How well do first-principles methods describe Ba2WO3F4 (Cc)?

Volume. Calculations give 15.74 Å³/atom with r²SCAN, 15.56 Å³/atom with PET-OMAD-S (machine-learned potential), 15.42 Å³/atom with r2SCAN+rVV10 and 15.4 Å³/atom with GGA-PBEsol. Experiment gives 15.59 Å³/atom (diffraction).